Within r²SCAN0, aluminium phosphate [#9] is found to have a formation enthalpy of -2.94 eV/atom. Experimentally, AlPO4 (phase not stated) has a formation enthalpy of -1733.8 kJ/mol (single crystal, 298 K).
Gd$_{2}$Pt$_{2}$Cu$_{3}$Zn$_{5}$ [#160] was studied in r²SCAN+rVV10, where its largest local moment equals 7.05 Bohr magnetons, its μ$_{0M}$ equals 0.01 T, its absolute spin polarisation at the Fermi level equals 16 % and its energy gain of the FM state over the most stable alternative spin configuration equals -7.1 meV per magnetic atom.
alpha-LiAlSiO$_{4}$ [#146] was studied in PBE0, where its average volume per atom equals 11.2 Å³ per atom. Experiment gives it a volume of 11.38 Å³/atom (diffraction).
CsCrF$_{3}$ [#15] was studied in r²SCAN+U, where its mass density equals 4.10 g/cm^3 and its signed distance to the hull of all other phases (positive above) equals 92 meV per atom.